First-principles data

Formula & Symmetry & System & Theory & Remark & Highest zone-center phonon [cm-1] & experimental value \\
\hline
rutile GeO2 & - & +0.8% uniaxial strain along [100] & DFT (PBEsol) & without LO-TO splitting & 813 & unstrained GeO2 (rutile-type, P42/mnm): highest zone-centre phonon 873 cm⁻¹ (300 K, micro-Raman spectroscopy) \\
wurtzite ZnO & P63mc & -1.2% uniaxial strain along [0001] & DFT-LDA & without LO-TO splitting & 573 & ZnO (P63mc): highest zone-centre phonon 552 cm⁻¹ (the silent B1 mode, at 10 K, by inelastic neutron scattering, on a single crystal) \\